DFT results

Compound, Symmetry, System, Theory, Volume per atom [Å^3/atom], lab value
hexagonal CSi3, No. 187, -, PET-MAD-S 1.6 (machine-learned potential), 14.6, -
triclinic Se5S3, No. 1, -, r²SCAN+D3(BJ), 27.8, -
tetragonal Al4AsS3, No. 139, uniaxial strain ∥ [001]: +1.2%, HSE06 hybrid DFT, 17.3, -
tetragonal BaFeRhP2, No. 119, uniaxial strain ∥ [001]: +0.5%, r²SCAN+rVV10, 18.7, -
HfIn2Al, I-4m2, -, DFT-LDA, 19.5, -
Mg4GeS5, I4, -, HSE06 hybrid DFT, 18.1, -
orthorhombic Ca2MgAsSb, No. 36, under 4 GPa, DFT (PBEsol), 24.9, -
rock-salt CdS, Fm-3m, +1% uniaxial strain along [110], r2SCAN meta-GGA, 20.4, unstrained CdS (F-43m): volume 24.81 Å³/atom (diffraction)
alpha-rubidium azide, No. 140, -, PET-MAD-S 1.6 (machine-learned potential), 18.7, -
tetragonal LaAu2Zn2, No. 139, uniaxial strain ∥ [001]: +1.5%, MACE-MPA-0 (machine-learned potential), 21.2, -
tetragonal Y2VSbO8, No. 119, -, DFT (PBEsol), 13.9, -
trigonal W3VSi2C6, No. 156, under 10 GPa, PET-MAD-S 1.6 (machine-learned potential), 11.1, -